First-principles data

According to PBE+D3, LiBi in P4/mmm has a mean atomic volume of 23 Å³/atom.
At the PET-MAD-S 1.6 (machine-learned potential) level, CdTe2Zn in Pmm2 (+0.5% biaxial strain in the (001) plane) shows an E_strained − E_unstrained of 0.257 meV per atom and an average in-plane normal stress (+ tensile, − compressive) of 0.255 GPa.
According to DFT-PBE, cubic CsLiMoO4 has a bulk modulus K of 32 GPa.
According to DFT-PBE, Al7Fe5Lu in Imm2 has a theoretical E_CBM − E_VBM over the mesh k-points only (may exceed the true Eg, taken as 0 if below 0.1 eV) of 0.00 eV.
At the DFT (LDA) level, O4SiSn in Cmmm (+2.4% biaxial strain in the (001) plane) shows a mean atomic volume of 10 Å³/atom.
At the DFT-PBE level, C5NbSi4 in P3m1 shows a mean atomic volume of 11 Å³/atom.
According to rSCAN, INbP in P-6m2 (at 2 GPa) has an average DOS within approximately ±0.2 eV of the Fermi level of 0.489 states/eV per atom.
According to DFT-PBEsol, a two-dimensional crystal of Se2Sn has a theoretical band-gap energy of 0.7 eV.
According to SevenNet-l3i5 (machine-learned potential), CdHgO8V4 in F-43m (remark: not the ground state; without LO-TO splitting) has a top zone-centre optical mode of 634 cm^-1.
At the B3PW91 level, Se4SnTi in P3m1 (+1.5% uniaxial strain along [0001]) (remark: doubtful: the step to a band edge, which was taken from another method's bands, may not hold here) shows a theoretical Eg (direct) of 1.189 eV.
According to DFT-PBE, SrGe6N8 in Imm2 (on the lattice of SrSi6N8) has a me* of 1.15 m₀.
At the DFT-PBEsol level, Ba2CuMoSe6 in I4/m shows a net magnetic moment μ of 0.1 Bohr magnetons per atom.
At the DFT-PBE level, Ag2In in Cm (+2.4% biaxial strain in the (001) plane) shows an average DOS within approximately ±0.2 eV of the Fermi level of 0.263 states/eV per atom, an E_strained − E_unstrained of 6.736 meV per atom and an average in-plane normal stress (+ tensile, − compressive) of 2.095 GPa.
According to rev-vdW-DF2, Ge4SSe2Te in Pm (-2% biaxial strain in the (001) plane) has a distance from germanium to the furthest atom in its first coordination sphere of 2.855 Å and a strain component in the direction normal to (001) of 0.914 %.
According to DFT-PBE, Cd3F2Br2Cl2 in Fmmm (+1% uniaxial strain along [001], other dimensions held) (remark: doubtful) has a harmonic average of the effective mass of holes over crystal directions of 2.946 m₀.
According to HSE06+D3(BJ), Cd3S2Se in I-4m2 has a theoretical Eg (direct) of 1.923 eV.
According to r2SCAN+D3(BJ), wurtzite AlN (-0.75% biaxial strain in the (0001) plane) has a lowest zone-centre optic mode frequency (negative when imaginary) of 246.5 cm^-1, a mean electronic dielectric constant ε∞ of 4.172, a long-wavelength index of refraction (isotropic average) of 2.043 and a refractive index difference ne − no of 0.051. Experimentally, unstrained AlN (P63mc) has an electronic permittivity of 4.6 and a refractive index of 2.154 (at 589 nm).
According to DFT (r2SCAN), C4NbSi2Ta in P3m1 (P3m1 order with 10% unlike pairs) (remark: doubtful: it includes the strain energy of another functional's geometry) has a ΔEf of -0.1 eV per atom.
At the DFT-PBE level, CrHV in Cm (+4.5% biaxial strain in the (001) plane) shows a lattice constant a of 4.529 Å, a lattice constant b of 3.008 Å, a lattice constant c of 4.202 Å, a density ρ of 6.078 g/cm^3, an average distance from each atom to its closest neighbor of 1.773 Å and a shortest Cr–neighbor distance in the first coordination shell of 1.746 Å.
According to DFT-PBEsol, Bi2O6PbSn in R-3 has a theoretical Eg (direct) of 1.665 eV.
At the RPBE level, CoSiW2 in F-43m shows an average DOS within approximately ±0.2 eV of the Fermi level of 0.501 states/eV per atom, an average vF of 3.673 10⁵ m/s, a spin polarization near the Fermi level of 63.20 % and a maximum site-projected spin moment of 0.889 Bohr magnetons.
According to RPBE, FeNi2 in Cmmm has a net magnetic moment μ of 1.4 Bohr magnetons per atom. Experimentally, FeNi2 (alloy, Fm-3m) has a saturation moment per atom of 1.444 μB (2 K, SQUID).
At the PBE+D3(BJ) level, a two-dimensional crystal of BiS4SbSn (remark: doubtful) shows a CBM depth below vacuum of 5.1 eV.
According to r2SCAN+rVV10, MoSe2Te2Ti in P3m1 (remark: doubtful) has an average DOS within approximately ±0.2 eV of the Fermi level of 0.183 states/eV per atom.